{"formula": "ordered Sr0.5Ca0.5C2N2S2", "sg": "No. 5", "xc": "PBEsol", "remark": "doubtful", "mean electron mass [electron masses]": 1.47}
{"formula": "ordered Ga0.25In0.75As", "sg": "No. 10", "case": "P = 3 GPa", "xc": "HSEsol", "calculated band gap [eV]": 0.00, "experimental value": "Ga0.25In0.75As (alloy, F-43m) at ambient pressure: band gap = 0.57 eV (13 K, photoluminescence)"}
{"formula": "Mg2Hf4CN", "sg": "No. 164", "case": "with the lattice vectors of Mg2Ti4CN", "xc": "mBEEF", "density of states within about 0.2 eV of the Fermi level [states/eV per atom]": 0.653}
{"formula": "Sr3As2", "sg": "P-3m1", "xc": "r2SCAN", "remark": "doubtful: it relaxed to a cell whose proportions differ from the given one's by over 8%", "elastic constant C13 [GPa]": 30.45, "elastic constant C33 [GPa]": 21.24, "elastic constant C44 [GPa]": 30.10, "Poisson's ratio (Hill average)": 0.293, "longitudinal speed of sound in a polycrystal [km/s]": 3.141, "transverse speed of sound in a polycrystal [km/s]": 1.700}
{"formula": "Sn2PtS4Se2", "sg": "No. 156", "xc": "r²SCAN+D3(BJ)", "mean electron mass [electron masses]": 0.44}
{"formula": "Ra2LaRuO6", "sg": "Fm-3m", "xc": "optB86b-vdW", "remark": "not the ground state", "largest spin moment on one atom [μB]": 1.916}
{"formula": "CsCaLaCl6", "sg": "No. 149", "xc": "r2SCAN", "remark": "doubtful", "hole mass (harmonic mean over directions) [m_e]": 2.105}
{"formula": "Sr2MnO2F2", "sg": "No. 139", "xc": "BLYP", "remark": "not the ground state", "density of states within about 0.2 eV of the Fermi level [states/eV per atom]": 0.289, "spin polarisation near the Fermi level [%]": -81.36, "largest spin moment on one atom [μB]": 2.902}
{"formula": "CrTiAs2", "sg": "No. 164", "xc": "r2SCAN", "density of states within about 0.4 eV of the Fermi level [states/eV per atom]": 0.548, "highest zone-centre vibration of the computed cell [cm⁻¹]": 306.8, "largest spin moment on one atom [μB]": 3.026}
{"formula": "CaGe4O9", "sg": "No. 5", "case": "+0.5% (010) biaxial strain", "xc": "r²SCAN+D3(BJ)-ATM", "calculated band gap [eV]": 3.95}
{"formula": "WNi2", "sg": "No. 71", "case": "with the lattice vectors of WPt2", "xc": "HSE06", "calculated band gap [eV]": 0.00}
{"formula": "MgSc2GeO6", "sg": "No. 164", "case": "-1.6% (0001) biaxial strain", "xc": "rigid-ion Morse (force field)", "volume [Å³ per atom]": 12.3}
{"formula": "HfTi2S5Se", "sg": "No. 156", "xc": "rVV10", "energy of formation [eV per atom]": -1.45}
{"formula": "4H-ZnS", "case": "sheared by +4.5% between the [1-100] and [11-20] axes", "xc": "PBEsol", "remark": "without LO-TO splitting", "top optical phonon [cm⁻¹]": 338, "experimental value": "unstrained ZnS (F-43m): highest zone-centre phonon = 277 cm⁻¹ (Raman scattering at room temperature)"}
{"formula": "LaIrZn", "sg": "No. 187", "xc": "LAK", "volume [Å³ per atom]": 23.1}
{"formula": "InGaAl3N5", "sg": "R3m", "case": "+1.5% biaxial strain in the (0001) plane", "xc": "HSE06", "calculated band gap [eV]": 2.49}